Computed values

In experiments on BaTiO3 (Pm-3m), a = 4.007 Å (diffraction) and the density is 6.017 g/cm³ (cubic, above 393 K). With DFT (PBE), we obtain for cubic barium titanate [No. 221] a cell parameter a of 4.017 Å, a mass per unit volume of 5.973 g/cm³, an average nearest-neighbor distance of 2.175 Å and an average distance d_avg from Ti to the 6 nearest atoms of 2.009 Å.